Computed values

Calculations on BaGa2(P2O7)2 in P-1 with r²SCAN yield an E_above_hull of 0.0 meV/atom, a cohesive energy of 5.42 eV atom⁻¹ and a crystal density of 3.78 g/cm^3.
Calculations on Cu2MnGeS4 in Pmn21 (at 300 K) with r²SCAN yield an intragranular κ_lat along the a axis (grain size 100 nm) of 2.8 W/(m·K), a phonon thermal conductivity in the b direction inside one 100 nm grain of 2.3 W/(m·K) and a κL along c in a single 100 nm grain of 2.9 W/(m·K).
With r2SCAN and r2SCAN+rVV10, we obtain for AsOF₃ (arsenic oxytrifluoride) in No. 1 (remark: signs depend on the cell's orientation) a linear EO (Pockels) coefficient r42 of 0.68 pm/V, a linear EO (Pockels) coefficient r12 of 0.54 pm/V, a linear EO (Pockels) coefficient r61 of 0.51 pm/V, a linear EO (Pockels) coefficient r63 of -0.28 pm/V, a linear EO (Pockels) coefficient r21 of 0.21 pm/V and a linear EO (Pockels) coefficient r53 of 0.17 pm/V.
Calculations on Y₃Al₅S₁₂ in No. 230 with r²SCAN yield a mean vibrational wavenumber of the Y sublattice of 130 cm^-1, a mean vibrational wavenumber of the Al sublattice of 312 cm^-1 and a mean vibrational wavenumber of the S sublattice of 254 cm^-1.
With r2SCAN+rVV10, we obtain for Sr2CaTe3 in Immm (at 300 K) a frequency below which phonons contribute 50% of κL of 52 cm^-1 and a frequency below which phonons contribute 90% of κL of 92 cm^-1.
Calculations on Ba₂CdSe₃ in No. 62 with r2SCAN and r2SCAN+rVV10 yield a maximum polar-mode LO frequency ωLO of 204 cm^-1.
With r2SCAN+rVV10, we obtain for ordered CuGa₀.₅Al₀.₅Te₂ in No. 121 (absolute temperature 300 K) a phonon thermal conductivity of 13 W/(m·K), a κL (isotopically pure) of 13 W/(m·K), a κph with boundary scattering for 100 nm grains of 5.2 W/(m·K), a thermal diffusivity due to phonons of 8.6 mm²/s, a heat capacity at constant volume (Cv) of 1.46 MJ/(m³ K) and a heat-capacity-weighted anharmonic linewidth-to-frequency ratio in percent of 0.98.
With r2SCAN+U, we obtain for Ba₇Ca₂Mn₃V₂O₂₀ in No. 166 (remark: has imaginary modes; without LO-TO splitting) an ω_max(Γ) of 920 cm^-1.
Calculations on La₃Pt₃Bi₄ in No. 220 with r2SCAN+rVV10 yield a dν/dP of the highest-wavenumber mode of 2.9 cm-1/GPa, a mode Grüneisen parameter γ of the highest optical phonon of 1.90, a minimum mode Grüneisen parameter γ_min (ω ≥ 50 cm-1) of 1.4 and a volumetric elastic modulus of 85 GPa.
With r2SCAN+U and HSE06, we obtain for Na3MnF6 in P21/c an ε_inf of 2.00, an ε_ionic of 4.59, an optical index n of 1.42, a refractive index anisotropy (Δn) of 0.038, an optical reflectivity at photon energies below Eg of 0.030 and an electronic part of the polarisability (αel) of 7.41 Å³ per formula unit.
Calculations on KLi₆IrO₆ in No. 166 with r²SCAN yield a Δa/a0 in percent at a ΔV/V0 of 1% of 0.35 and a percent c-axis strain at 1% volumetric strain of 0.30.
Calculations on NaGdSe₂ in No. 166 with r2SCAN+rVV10 yield an isochoric specific heat capacity (298 K) of 0.285 kJ/(kg K).
With r²SCAN, we obtain for hauerite (MnS2) in Pa-3 (remark: without LO-TO splitting) an ω_max(Γ) of 478 cm^-1. As measured, MnS2 (Pa-3) has a highest zone-centre phonon of 480 cm⁻¹ (pyrite, powder, Raman scattering in diamond anvil cell).
Calculations on SrAl2S4 in Cccm with r²SCAN yield a volume of 24 Å^3/atom.
With r2SCAN+U+rVV10, we obtain for VNICl₃ in No. 2 a maximum phonon frequency of 1063 cm^-1, a highest zone-centre LO frequency of 1063 cm^-1, a DOS-weighted average phonon frequency ωav of 250 cm^-1, a TD derived from the average phonon frequency of 480 K, a largest phonon band gap of 601 cm^-1 and a zero-point energy of 46.5 meV/atom.
Calculations on holes in In4GeS3 in I4/mmm with r2SCAN + SOC (remark: The undoped crystal's own electrons and holes change the coefficient by 10 μV/K or more up to 10²¹ per cm³ at 300 K, up to 10²¹ at 600 K and up to 10²¹ at 900 K, and the second set's often at heavier doping and lower temperature too. Those values, of which some even have their sign reversed, hang on the overlap, and on giving electrons and holes the same relaxation time. r2SCAN can close a real gap. HSE06 gives these bands no gap) yield a Seebeck coefficient at 900 K and a carrier concentration of 1e+18 cm⁻³ of -8 uV/K, a Seebeck coefficient at 900 K and a carrier concentration of 1e+19 cm⁻³ of -8 uV/K, a Seebeck coefficient at 900 K and a carrier concentration of 1e+20 cm⁻³ of -8 uV/K and a Seebeck coefficient at 900 K and a carrier concentration of 1e+21 cm⁻³ of -10 uV/K.
With HSE06, we obtain for Sr₃Ru₂O₉ in No. 2 an ε_inf of 4.41, an optical index n of 2.10, a refractive index anisotropy (Δn) of 0.138, an optical reflectivity at photon energies below Eg of 0.126 and an electronic part of the polarisability (αel) of 24.7 Å³ per formula unit.
With r²SCAN, we obtain for Au₃SbS₃ in No. 161 (absolute temperature 300 K) a κ_lat (a axis) of 0.91 W/(m·K), a b-direction phonon thermal conductivity kph of 0.91 W/(m·K) and a phonon thermal conductivity parallel to c of 1.3 W/(m·K).
With r²SCAN, we obtain for SrHfGe2O7 in C2 (at 600 K) a phonon thermal conductivity of 1.8 W/(m·K), a κL (isotopically pure) of 1.8 W/(m·K), a κph with boundary scattering for 100 nm grains of 1.6 W/(m·K), a thermal diffusivity due to phonons of 0.65 mm²/s, a heat capacity at constant volume (Cv) of 2.74 MJ/(m³ K) and a heat-capacity-weighted anharmonic linewidth-to-frequency ratio in percent of 6.0.
Calculations on Ba₂BiFeO₆ in No. 225 with r2SCAN+U and HSE06 yield a maximum polar-mode LO frequency ωLO of 620 cm^-1.
With r2SCAN + SOC, we obtain for holes in the valence band of ordered In₁.₅Ga₀.₅O₃ in No. 148 a Seebeck coefficient at 900 K and a carrier concentration of 1e+18 cm⁻³ of 854 uV/K, a Seebeck coefficient at 900 K and a carrier concentration of 1e+19 cm⁻³ of 656 uV/K, a Seebeck coefficient at 900 K and a carrier concentration of 1e+20 cm⁻³ of 457 uV/K and a Seebeck coefficient at 900 K and a carrier concentration of 1e+21 cm⁻³ of 259 uV/K.
With r²SCAN, we obtain for NdPdAs in No. 194 a high-energy cut-off of the phonon spectrum of 30 meV.
With r2SCAN + SOC, we obtain for holes in the valence band of Ba₂HfS₄ in No. 139 (remark: The undoped crystal's own electrons and holes change the coefficient by 10 μV/K or more up to 10¹⁸ per cm³ at 900 K, and the second set's often at heavier doping and lower temperature too. Those values hang on the gap, and on giving electrons and holes the same relaxation time. r2SCAN usually makes a gap too narrow. HSE06 gives these bands a gap of 1.62 eV) a Seebeck coefficient at 900 K and a carrier concentration of 1e+18 cm⁻³ of 565 uV/K, a Seebeck coefficient at 900 K and a carrier concentration of 1e+19 cm⁻³ of 592 uV/K, a Seebeck coefficient at 900 K and a carrier concentration of 1e+20 cm⁻³ of 397 uV/K and a Seebeck coefficient at 900 K and a carrier concentration of 1e+21 cm⁻³ of 208 uV/K.
With r2SCAN+U+rVV10, we obtain for CoRe₂O₈ in No. 164 (remark: has imaginary modes; without LO-TO splitting) an ω_max(Γ) of 1040 cm^-1.